According to PET-MAD-S 1.6 (machine-learned potential), a two-dimensional structure of monoclinic TiSnS4 in P2/m (1 ML) (remark: doubtful: it includes the strain energy of another functional's geometry) has a formation energy of -0.97 eV atom⁻¹.

At the MS2 level, kesterite-type CZTSe (remark: doubtful: it includes the strain energy of another functional's geometry) shows a formation energy of -0.34 eV atom⁻¹. In the lab, it shows a formation enthalpy of -392 kJ/mol (calorimetry of direct synthesis from the elements).

At the DFT-PBEsol level, HfZrN2 in P-3m1 shows a formation energy of -1.98 eV atom⁻¹.

At the DFT-PBE level, monoclinic Co6Pd in C2/m shows a formation energy of 0.06 eV atom⁻¹.

At the DFT (LDA) level, tetragonal NaLiSrGeS4 in I-4 shows a formation energy of -1.32 eV atom⁻¹.

According to DFT (LDA), Nb4N5 in I4/m (remark: doubtful: it includes the strain energy of another functional's geometry) has a formation energy of -1.46 eV atom⁻¹.

At the DFT-r2SCAN level, rhombohedral InGaSbAs in R3m shows a formation energy of -0.22 eV atom⁻¹.

According to SCAN, tetragonal calcium carbide in I4/mmm (remark: doubtful: it includes the strain energy of another functional's geometry) has a formation energy of -0.19 eV atom⁻¹. As measured, it has a formation enthalpy of -58.99 kJ/mol (298 K).

According to rev-vdW-DF2, a two-dimensional structure of monoclinic CoNiBr4 in C2/m (1 ML) has a formation energy of -0.48 eV atom⁻¹.

At the SevenNet-l3i5 (machine-learned potential) level, monoclinic Ti2CN in C2/m shows a formation energy of -1.37 eV atom⁻¹.

According to DFT-r2SCAN, Al5In3P4As2Sb2 in Cm (remark: doubtful: it includes the strain energy of another functional's geometry) has a formation energy of -0.43 eV atom⁻¹.

At the PET-MAD-S 1.6 (machine-learned potential) level, cubic zirconium carbide shows a formation energy of -1.05 eV atom⁻¹. Experimentally, it has a formation enthalpy of -48.5 kcal/mol (298 K).